Calculated properties

With HSE03, we obtain for a Hf2Zr2NbN5(110) slab [I4mm] (6.7 Å film) (remark: doubtful: it includes the strain energy of another functional's geometry) a surface energy of 1.52 J/m2.
Calculations on U2TlSe6 [Immm] with r2SCAN yield a volume of 27.8 Å³/atom. Measurements on U2TlSe6 (Immm) find a volume of 26.97 Å³/atom (100 K, diffraction).
Calculations on the N_i^0 defect in Ti3HfCN3 [Pm-3m] (32-atom cell, from the pure elements) with HSE06 (remark: doubtful: it includes the strain energy of another functional's geometry) yield a formation energy of 2.94 eV.
With r2SCAN, we obtain for Ti6Ga2C [P-62m] a lattice constant a of 6.933 Å and a lattice constant c of 3.185 Å.
Calculations on a Sn5SSe4(100) slab [C2/m] (12.1 Å film) with HSE12 (remark: doubtful: the cells may differ in a second way, such as a distortion that only some of them made, so their differences needn't come from the stated change) yield an electron affinity of 3.84 eV.
Calculations on the V_Ta^0 defect in delta-TaNO (30-atom cell) with PBEsol yield a net spin moment of the cell of 3 μB and a largest spin moment on one atom of 1.205 μB.
With HSE06+D3, we obtain for the Br_Cl defect (site 2 of 2) in Ti2HgCl4 [C2/m] (25% Br) a calculated widest gap near the Fermi level of 0.734 eV and a calculated gap between filled and empty levels of 0.734 eV.
Calculations on VPd6Au2 [C2/m] with r2SCAN yield a net magnetic moment of 0.19 μB/atom.
Calculations on the Ag_Se^0 defect in Ba2Ag2SeTeF2 [P4mm] (32-atom cell) with AM05 yield a largest spin moment on one atom of 0.165 μB.
Calculations on Fe13Ge3 [Pm-3m] with PBEsol yield a density of states within about 0.4 eV of the Fermi level of 0.970 states/eV per atom, a spin polarisation near the Fermi level of -4.17 % and a largest spin moment on one atom of 2.431 μB.
Calculations on a slab model of the (100) surface of K2NaNbSe4 (about 12 Å thick (on the ordered crystal's own axes)) with r2SCAN yield a calculated band gap of 1.95 eV.
Calculations on a RuNi(11-20) slab [P3m1] (7.9 Å film) with r2SCAN yield a mean distance to the nearest neighbour of 2.433 Å, a distance between the film's outermost nuclei of 6.565 Å and a shortest distance between two atoms of 2.371 Å.